Calculated properties

When the Zr-W-Mo compound ZrWMo2 (Fm-3m, no. 225) is calculated with MACE-MPA-0 (machine-learned potential), the vL (polycrystal) is 5.664 km s⁻¹, the transverse wave speed cT in a polycrystalline solid is 2.576 km s⁻¹ and the θD^el is 335.6 K.
When niobium trialuminide (Pm-3m, no. 221) is calculated with PET-OMAD-S (machine-learned potential), the vL (polycrystal) is 6.018 km s⁻¹, the transverse wave speed cT in a polycrystalline solid is 3.014 km s⁻¹ and the θD^el is 403.4 K.
When Sc4SeS5 (Pm, no. 6) is calculated with PBEsol, the vL (polycrystal) is 4.977 km s⁻¹, the transverse wave speed cT in a polycrystalline solid is 2.837 km s⁻¹ and the θD^el is 336.7 K.
We ran HISS on Cu2InAlSe2S2 (P1) and found that its vL (polycrystal) is 4.839 km s⁻¹, its transverse wave speed cT in a polycrystalline solid is 2.530 km s⁻¹ and its θD^el is 303.5 K.
When BeHgS2 (beryllium mercury sulfide) (I-42d, no. 122) is calculated with PBEsol, the vL (polycrystal) is 4.503 km s⁻¹, the transverse wave speed cT in a polycrystalline solid is 2.371 km s⁻¹ and the θD^el is 297.1 K.
We ran HISS on LaYMn2Ru2P4 (C222, no. 21) and found that its vL (polycrystal) is 6.242 km s⁻¹, its transverse wave speed cT in a polycrystalline solid is 3.843 km s⁻¹ and its θD^el is 507.1 K.
We ran PBEsol on MgCd3SeTe2S (Pm, no. 6) and found that its vL (polycrystal) is 3.580 km s⁻¹, its transverse wave speed cT in a polycrystalline solid is 1.684 km s⁻¹ and its θD^el is 182.0 K.
When MoNiAl2 (Fm-3m) is calculated with MACE-MPA-0 (machine-learned potential), the vL (polycrystal) is 6.157 km s⁻¹, the transverse wave speed cT in a polycrystalline solid is 3.022 km s⁻¹ and the θD^el is 427.0 K.
When Cd3HgSb4AsP3 (Cm, no. 8) is calculated with PBEsol, the vL (polycrystal) is 3.050 km s⁻¹, the transverse wave speed cT in a polycrystalline solid is 1.511 km s⁻¹ and the θD^el is 177.2 K.
We ran PET-OMAD-S (machine-learned potential) on the Ca-Li-Sc-In compound CaLiScIn (F-43m, no. 216) and found that its vL (polycrystal) is 4.566 km s⁻¹, its transverse wave speed cT in a polycrystalline solid is 2.670 km s⁻¹ and its θD^el is 306.1 K.
When MgYAg2 (Fm-3m) is calculated with PET-OMAD-S (machine-learned potential), the vL (polycrystal) is 3.840 km s⁻¹, the transverse wave speed cT in a polycrystalline solid is 1.800 km s⁻¹ and the θD^el is 220.6 K.
We ran MACE-MPA-0 (machine-learned potential) on Sn6SiGe5 (Cm) and found that its vL (polycrystal) is 3.674 km s⁻¹, its transverse wave speed cT in a polycrystalline solid is 1.871 km s⁻¹ and its θD^el is 204.1 K.
We ran HSE06 on the Lu-Sc-Zn-In compound Lu3ScZn2In2 (I4mm, no. 107) and found that its vL (polycrystal) is 3.724 km s⁻¹, its transverse wave speed cT in a polycrystalline solid is 2.111 km s⁻¹ and its θD^el is 247.2 K.
When Ba2AgAs (barium silver arsenide) (Fm-3m, no. 225) is calculated with MACE-MPA-0 (machine-learned potential), the vL (polycrystal) is 2.792 km s⁻¹, the transverse wave speed cT in a polycrystalline solid is 1.518 km s⁻¹ and the θD^el is 155.7 K.
We ran PBEsol on SrCaAg2Cu2Si4 (C222, no. 21) and found that its vL (polycrystal) is 5.380 km s⁻¹, its transverse wave speed cT in a polycrystalline solid is 3.007 km s⁻¹ and its θD^el is 382.2 K.
When V6GeSn (Pm-3) is calculated with PET-OMat-S (machine-learned potential), the vL (polycrystal) is 5.307 km s⁻¹, the transverse wave speed cT in a polycrystalline solid is 2.284 km s⁻¹ and the θD^el is 315.6 K.
In experiments on Cu3AsSe4 (I-42m), the longitudinal speed of sound is 3.5 km/s (298 K, ultrasound) and the transverse speed of sound is 2.1 km/s (298 K, ultrasound). In experiments on Cu3AsSe4 (sphalerite, F-43m), the Debye temperature is 169 K. We ran PET-OMAD-S (machine-learned potential) on Cu3AsSe4 (P-43m) and found that its vL (polycrystal) is 4.057 km s⁻¹, its transverse wave speed cT in a polycrystalline solid is 1.788 km s⁻¹ and its θD^el is 217.9 K.
We ran PBEsol on Al2In2PAsSb2 (Cm, no. 8) and found that its vL (polycrystal) is 4.431 km s⁻¹, its transverse wave speed cT in a polycrystalline solid is 2.427 km s⁻¹ and its θD^el is 266.2 K.
We ran PBEsol on Ta2NbC2N (Cm) and found that its vL (polycrystal) is 6.725 km s⁻¹, its transverse wave speed cT in a polycrystalline solid is 3.824 km s⁻¹ and its θD^el is 567.9 K.
When the Y-Zr-Li compound YZrLi2 (Fm-3m, no. 225) is calculated with SevenNet-l3i5 (machine-learned potential), the vL (polycrystal) is 4.374 km s⁻¹, the transverse wave speed cT in a polycrystalline solid is 2.432 km s⁻¹ and the θD^el is 286.0 K.
When the V-Pt-Al compound V6PtAl (Pm-3, no. 200) is calculated with PET-MAD-S 1.6 (machine-learned potential), the vL (polycrystal) is 5.884 km s⁻¹, the transverse wave speed cT in a polycrystalline solid is 3.057 km s⁻¹ and the θD^el is 425.6 K.
In the lab, SiO2 (P3121) at ambient pressure shows a Debye temperature of 567 K (from elastic constants, from Voigt-Reuss-Hill speeds of measured elastic constants). In the lab, SiO2 (amorphous) at ambient pressure shows a longitudinal speed of sound of 5968 m/s (293 K) and a transverse speed of sound of 3.75 km/s (approximate). When SiO2 (C2221) (at 6 GPa) is calculated with PBEsol (remark: doubtful: two programs disagree under PBEsol), the vL (polycrystal) is 5.349 km s⁻¹, the transverse wave speed cT in a polycrystalline solid is 2.840 km s⁻¹ and the θD^el is 408.2 K.
When Mg6TiNb2Pb3 (C2/m) is calculated with PBEsol, the vL (polycrystal) is 4.430 km s⁻¹, the transverse wave speed cT in a polycrystalline solid is 2.552 km s⁻¹ and the θD^el is 310.4 K.
When the Cr-Mo compound CrMo (Fd-3m, no. 227) is calculated with PBEsol, the vL (polycrystal) is 6.852 km s⁻¹, the transverse wave speed cT in a polycrystalline solid is 3.622 km s⁻¹ and the θD^el is 508.3 K.